First-principles data

According to r2SCAN+U, orthorhombic Mg2NiO4 (space group Imma, orthorhombic) has an ε∞ of 5.40, an ionic dielectric constant of 4.42, a RI of 2.32, an optical birefringence of 0.630, a sub-gap reflectivity R of 0.159 and an electronic polarizability αe of 9.96 Å³ per formula unit. At the HSE06 level, orthorhombic RbFe2Te3 (space group Cmcm, orthorhombic) shows an ε∞ of 8.02, a RI of 2.83, an optical birefringence of 0.606, a sub-gap reflectivity R of 0.229 and an electronic polarizability αe of 31.5 Å³ per formula unit. According to r2SCAN, reedmergnerite (NaSi3BO8) has an ε∞ of 2.46, an ionic dielectric constant of 3.29, a RI of 1.57, an optical birefringence of 0.014, a sub-gap reflectivity R of 0.049 and an electronic polarizability αe of 11.5 Å³ per formula unit. Experiment gives it a refractive index of 1.554 (at 589 nm, least principal value, immersion on a universal stage in white light). According to r2SCAN, Na2SrV4O12 (space group P4/nbm) has an ε∞ of 3.28, an ionic dielectric constant of 4.48, a RI of 1.81, an optical birefringence of 0.156, a sub-gap reflectivity R of 0.083 and an electronic polarizability αe of 28.6 Å³ per formula unit.